First-principles data

1. CdMn2UO6 in R3: r²SCAN+U bulk modulus 132 GPa
2. alpha-bismuth trioxide: r²SCAN bulk modulus 54 GPa; vs lab value: bulk modulus = 85.4 GPa (alpha, monoclinic, powder, 300 K, high-pressure synchrotron XRD)
3. Cd4MnFe4Al6S20 in I-42m: r²SCAN bulk modulus 42 GPa
4. NaSc3Ti5V6N15 in C2: PBEsol bulk modulus 242 GPa
5. Sr2PtH2I2 in P-3m1: r²SCAN+rVV10 bulk modulus 20 GPa
6. Zn2Co3MoS8 in P-43m: r²SCAN bulk modulus 117 GPa
7. tetragonal rutile vanadium(IV) oxide: r²SCAN bulk modulus 242 GPa; vs lab value: VO2 (monoclinic M1, P21/c): bulk modulus = 213 GPa (300 K, high-pressure powder XRD)
8. Tm3ScS6 in C2/m: r²SCAN bulk modulus 58 GPa
9. MgCdGe2As2P2 in C2: r²SCAN+rVV10 bulk modulus 68 GPa
10. V3Re4Mn in Im-3m: r²SCAN bulk modulus 285 GPa
11. Mn3RuSi in P212121: r²SCAN bulk modulus 140 GPa
12. monoclinic trirutile CrTa2O6: r²SCAN+U bulk modulus 171 GPa